an estimate of Ce³⁺'s light (PBEsol ΔSCF and a learned potential's force constants, scaled to measurement) run on Sr2CaAl2N4 (space group C2/c) finished: estimated Ce³⁺ 5d→4f emission energy = 1.68 eV
r2SCAN+rVV10 run on Cs2Au(21-30) surface (space group P63/mmc) finished: WF = 1.92 eV
r2SCAN+rVV10 run on Na2HfGeO5 (space group P212121) finished: calculated bandgap energy = 3.91 eV
DFT-r2SCAN run on Heusler Ni2TiIn finished: ΔE_f = -0.37 eV/atom [measured: formation enthalpy = -114 kJ/mol (298 K, direct reaction calorimetry)]